Ti4B2C3 (space group P-3m1), no spin by r²SCAN → volume 9.6 Å³/atom
HfSnMoTe6 (space group P3) by r²SCAN+rVV10 → volume 30.2 Å³/atom
Al3O4(OH) (space group C2) by r²SCAN → volume 7.8 Å³/atom
SrSc2O2 (space group I4/mmm) by r²SCAN → volume 20.3 Å³/atom
Sr4ZnO5 (space group P21) by r²SCAN → volume 16.2 Å³/atom
Ag3Cu2F9 (space group R-3c) by r²SCAN → volume 12.0 Å³/atom
Sr3SnOS4 (space group Pnma) by r²SCAN → volume 26.1 Å³/atom
Sc2MnAlBi (space group P21) by r²SCAN+rVV10 → volume 21.6 Å³/atom
Na3BO3 (space group P63/m) by r²SCAN → volume 12.1 Å³/atom; vs observed: Na3BO3 (P21/c): volume = 12.18 Å³/atom (diffraction)
SnGeO (space group P-1) by r²SCAN+rVV10 → volume 19.4 Å³/atom
PdNbO4 (space group C2/c) by r²SCAN → volume 12.7 Å³/atom
Al5N4 (space group I-4) by r²SCAN → volume 11.5 Å³/atom
MoGe3P5 (space group P63/mmc) by r²SCAN → volume 20.7 Å³/atom
TiV2O6 (space group Pmn21) by r²SCAN+U → volume 10.1 Å³/atom
Zn2SnSb2 (space group Cmcm) by r²SCAN+rVV10 → volume 28.1 Å³/atom
Y2Si (space group I4/mcm) by r²SCAN → volume 25.5 Å³/atom
LuSiBr6 (space group P-31m) by r²SCAN+rVV10 → volume 33.4 Å³/atom
LiGa2SbSe2 (space group I-4m2) by r²SCAN+rVV10 → volume 24.8 Å³/atom
Zn2ZrGeN4 (space group Pc) by r²SCAN → volume 12.5 Å³/atom
Sc2TaN3 (space group P63/mmc) by r²SCAN → volume 10.9 Å³/atom
TiTa2O7 (space group P21/c) by r²SCAN+rVV10 → volume 11.3 Å³/atom
Fe3ScO6 (space group R-3) by HSE → volume 10.4 Å³/atom
CoGa2O5 (space group P-1) by r²SCAN+U → volume 10.2 Å³/atom
Sb2SiS6 (space group Pnn2) by r²SCAN+rVV10 → volume 27.3 Å³/atom